[GGA-PBE] AlNiZr (space group P-62m, No. 189): volume = 16.1 Å³ per atom
[r²SCAN] RuTiSr2O6 (space group P4/mmm, No. 123), under biaxial strain of +2.4% in the (100) plane: magnetic moment = 0.20 μB per atom
[PET-OMAD-S (machine-learned potential)] L12 AuAg3 (space group Pm-3m): bulk modulus = 123 GPa
[GGA-PBE] geikielite (TiMgO3): lattice constant a = 5.096 Å, lattice constant c = 14.03 Å, density = 3.793 g/cm³, mean distance to the nearest neighbour = 1.911 Å; vs measured: a = 5.054, c = 13.898 Å (ilmenite, ceramic, hexagonal setting, X-ray diffraction), density 4 g/cm³
[r²SCAN0] LaSO (space group Cmce, No. 64), uniaxial strain ∥ [100]: +0.75%: calculated smallest direct gap = 4.088 eV
[r²SCAN] In3Al3N5P (space group P3m1), -0.75% biaxial strain in the (0001) plane: volume = 14.3 Å³ per atom
[r²SCAN] Ba2SnTiSe6 (space group Pmm2): calculated band gap = 0.00 eV
[DFT-LDA] fluorite CdF2 (space group Fm-3m), +2.4% biaxial strain in the (111) plane, other dimensions held: energy relative to the unstrained cell = 10.17 meV/atom, mean in-plane stress, positive in tension = 5.736 GPa
[HSE06@PBE] Zr2BiLiO6 (space group R3, No. 146): calculated smallest direct gap = 4.405 eV
[PBE+D3(BJ)] W2S3Se (space group P3m1): volume = 18.0 Å³ per atom
[MACE-MPA-0 (machine-learned potential)] cubic AlLaO3 (space group Pm-3m, No. 221): energy relative to the R-3c structure = 7.03 meV/atom
[r²SCAN] SnMgGe2N4 (space group Cm): mean distance from the Mg site to its 3 nearest neighbours = 2.095 Å
[GGA-PBEsol] HfZrN2 (space group R3m) (remark: without LO-TO splitting): highest zone-center phonon = 539 cm⁻¹
[GGA-PBEsol] Hf2PbCaO6 (space group P4/mmm, No. 123): bulk modulus = 179 GPa
[GGA-PBEsol] InGa3P4 (space group R3m), -1.5% biaxial strain in the (0001) plane: strain normal to the (0001) plane = 0.752 %
[GW (G₀W₀@PBE)] Sc3BN4 (space group P3m1, No. 156): calculated smallest direct gap = 3.289 eV
[rev-vdW-DF2] Ga3PAs2 (space group Cm), -2.4% uniaxial strain along [001]: calculated band gap = 0.48 eV
[GGA-PBEsol] rhombohedral TiBaO3: volume = 12.8 Å³ per atom; vs measured: volume 12.84 Å³/atom (diffraction)
[LDA (VWN)] ZnGeN2 (space group P-6m2) (remark: doubtful): density of states within about 0.2 eV of the Fermi level = 0.341 states/eV per atom
[GGA-PBE] Pb3SeTe2 (space group P-6m2, No. 187): volume = 33.7 Å³ per atom
[WC] β1-ZnNi, uniaxial strain ∥ [110]: -1%: volume = 11.5 Å³ per atom; vs measured: unstrained ZnNi (P4/mmm): volume 12.19 Å³/atom (diffraction)
[MACE-MPA-0 (machine-learned potential)] BiFeSrBaSe6 (space group F-43m, No. 216), external pressure of 1 GPa: volume = 28.2 Å³ per atom
[SCAN] β-NaS, under biaxial strain of +1.5% in the (11-20) plane: electron effective mass = 0.52 electron masses
[GGA-PBEsol] PtNi (space group R-3m, No. 166): density of states within about 0.2 eV of the Fermi level = 1.480 states/eV per atom, mean Fermi velocity = 3.329 10⁵ m/s, spin polarisation near the Fermi level = -63.40 %, largest spin moment on one atom = 0.791 μB; vs measured: Ni0.5Pt0.5 (alloy, Fm-3m): ordered moment 0.28 μB (for Ni, magnetic diffuse neutron scattering)
[rigid-ion Morse (force field)] SnTiBa2O6 (space group P4/mmm, No. 123), uniaxial strain ∥ [001]: +2%: energy relative to the unstrained cell = 2.760 meV/atom, uniaxial stress, positive in tension = 3.232 GPa
[HSE06@PBE] AlGa2InSb4 (space group Pmm2, No. 25), under biaxial strain of -2.25% in the (100) plane: calculated band gap = 0.75 eV
[PET-OMat-S (machine-learned potential)] InYN2 (space group Cmmm, No. 65) (remark: without LO-TO splitting): highest zone-center phonon = 527 cm⁻¹
[PET-OMat-S (machine-learned potential)] Sc2CS (space group P3m1, No. 156), under biaxial strain of -0.75% in the (0001) plane: energy relative to the unstrained cell = 0.774 meV/atom, mean in-plane stress, positive in tension = -0.821 GPa
[LAK] Fe4Co3Pt (space group Cmmm): magnetic moment = 2.32 μB per atom
[GGA-PBEsol] Bi2S3, isolated sheet, isotropic in-plane strain of +1%: electron effective mass = 0.14 electron masses
[GGA-PBE] In2AlP3 (space group I-4m2): hole mass (harmonic mean over directions) = 0.202 m_e, shear modulus (Hill average) = 35.72 GPa, Young's modulus (Hill average) = 90.98 GPa, elastic constant C11 = 122.8 GPa, elastic constant C12 = 28.04 GPa
[GGA-PBEsol] TiZrSiGe (space group Pm, No. 6), external pressure of 12 GPa: volume = 15.1 Å³ per atom